DFT results

ThCr2Si2-type Ru2BaAs2 by DFT-PBEsol → DOS near EF (about ±0.2 eV) 0.351 states/eV per atom
magnesium silicon phosphide (space group R-3m, #166) by DFT-PBE → enthalpy of formation -0.22 eV/atom
ordered Sn0.5Ge0.5Te (space group Cm, #8) by AM05 (remark: doubtful: the cells may differ in a second way, such as a distortion that only some of them made, so their differences needn't come from the stated change) → calculated largest gap near EF 0.217 eV
titanium molybdenum carbide TiMoC (space group P3m1, #156), neutral Ti self-interstitial (Ti_i), 27-atom supercell, referenced to the pure elements by LAK (remark: doubtful: it includes the strain energy of another functional's geometry) → defect formation enthalpy ΔHf 7.41 eV
Al (space group Fm-3m), (111) surface, 9.3 Å film by DFT-PBE → mean nearest-neighbour distance 2.850 Å, slab thickness d between the centres of the outermost atoms 7.013 Å, minimum nearest-neighbour distance 2.846 Å
β-TaNO (space group P2_1/c, #14), (010) slab, t_film = 7.5 Å by HSE06@PBE → calculated energy band gap 1.72 eV [lab value: bulk TaNO (P21/c): band gap 2.4 eV]
Li3Mg3Ag2 intermetallic (space group Amm2, #38), Sn substitutional on Li (Sn_Li) (site 1 of 2), 1 of 12 replaced by DFT-PBEsol → energy of substitution -0.51 eV
calcium carbide-II, (010) slab, t_film = 8.2 Å by DFT (LDA) → calculated energy band gap 1.96 eV
MnFe intermetallic (space group P4/mmm, #123), (101) slab, t_film = 9.9 Å by DFT-PBEsol (remark: doubtful) → electron work function 5.23 eV
InGaSSe (space group R3m) by r2SCAN+D3(BJ) → electron effective mass 0.14 m_e
α-quartz-type beryllium fluoride, O substitutional on F (O_F), 1 of 18 replaced by DFT-PBE → total magnetization of the cell 1 μB, largest single-site spin moment (m_max) 0.661 μB
Ag (space group Fm-3m), Pd substituting for Ag, 1 in 27 by WC → DOS near EF (about ±0.4 eV) 0.336 states/eV per atom
europium monoxide (space group Fm-3m, #225) by HSEsol → calculated energy band gap 0.00 eV [lab value: band gap 1.12 eV]
ordered Cd0.5Zn0.5Te (space group R3m, #160), neutral Cd-on-Te antisite defect (Cd_Te) (next to 1 Cd and 3 Zn), supercell of 28 atoms by DFT-PBE → calculated largest gap near EF 0.887 eV, calculated HOMO-LUMO gap 0.000 eV
CaBi2 intermetallic (space group Cmcm, #63), (001) slab, t_film = 9.1 Å by revPBE+D3(BJ) (remark: doubtful) → DOS near EF (about ±0.2 eV) 0.450 states/eV per atom
LiAu3 (space group Pm-3m) by DFT-PBEsol → avg. Fermi velocity vF 8.098 10⁵ m/s
AgCu intermetallic (space group P4/nmm, #129), (001) slab, t_film = 7.2 Å by DFT-r2SCAN → DOS near EF (about ±0.2 eV) 0.281 states/eV per atom
RuCuAl2 intermetallic (space group P4/mmm, #123), (110) slab, t_film = 6.4 Å by DFT-PBE → electron work function 4.71 eV
Hg4Cd4TeS3Se4 (space group R3m, #160) by DFT-PBE → calculated energy band gap 0.00 eV
ZnMg5Si2O10 (space group C2/m, #12) by SevenNet-l3i5 (machine-learned potential) → GH 67.74 GPa, VRH-averaged elastic modulus E 174.9 GPa, max. Γ phonon freq. (computed cell) 980.3 cm-1, VRH Poisson's ratio 0.291, longitudinal wave velocity of the polycrystalline aggregate 8.165 km/s, shear sound speed (polycrystalline) 4.435 km/s
FeNi intermetallic (space group R-3m, #166), neutral O interstitial (O_i), supercell of 32 atoms by r2SCAN+rVV10 → DOS near EF (about ±0.4 eV) 0.794 states/eV per atom, spin polarisation of the electronic states near the Fermi level -65.88 %, largest single-site spin moment (m_max) 2.816 μB
AgIn intermetallic (space group P-6m2, #187), (11-20) slab, t_film = 6.5 Å by PET-OMat-S (machine-learned potential) → surface formation energy 0.42 J/m2
zinc telluride (space group R3m, #160), Cl substitutional on Te (Cl_Te), 25% Cl-doped, under +2% (111) epitaxial strain by DFT-r2SCAN (remark: doubtful) → total magnetization of the cell 0.364 μB, largest single-site spin moment (m_max) 0.036 μB
BiSbI6 (space group R3, #146), atomically thin sheet, 1L by PBE+D3 → ionization potential 6.20 eV
ZnTlY3As3P (space group R3m, #160) by DFT-PBE → mean atomic volume 32.0 Å^3/atom
CaMg2Sb2, (0001) film, about 8 Å thick, with Pb for the outermost Mg by DFT-PBEsol → ionization potential 3.24 eV
beta-gallium selenide (space group P6_3/mmc, #194), atomically thin sheet, layer count 3 by PBE0@PBE → calculated energy band gap 2.69 eV [lab value: GaSe (P63/mmc): band gap 3.5 eV (film, doped, 1 layer, 77 K, scanning tunnelling spectroscopy)]
SnMoS4 (space group Pmmn), sheet, 2 layers by DFT (LDA) → cleavage energy Ecl 0.35 J/m2
rutile titanium dioxide, In substitutional on Ti (In_Ti), 25% In doping by MS2 → total magnetization of the cell 1 μB, largest single-site spin moment (m_max) 0.247 μB
TiMoS3Te (space group P3m1, #156), Sb substitutional on S (Sb_S) (site 1 of 3), 16.7% Sb doping by DFT (LDA) → total magnetization of the cell 0.001 μB, largest single-site spin moment (m_max) 0.000 μB
Mg3Au intermetallic (space group P-3c1, #165) by DFT-PBE → mean atomic volume 20.3 Å^3/atom [lab value: volume 19.96 Å³/atom (diffraction)]
B1 niobium monocarbide, (110) slab, t_film = 12.6 Å by RPBE (remark: doubtful: it includes the strain energy of another functional's geometry) → surface formation energy 2.84 J/m2 [lab value: NbC (Fm-3m): mean surface energy 2.35 J/m²]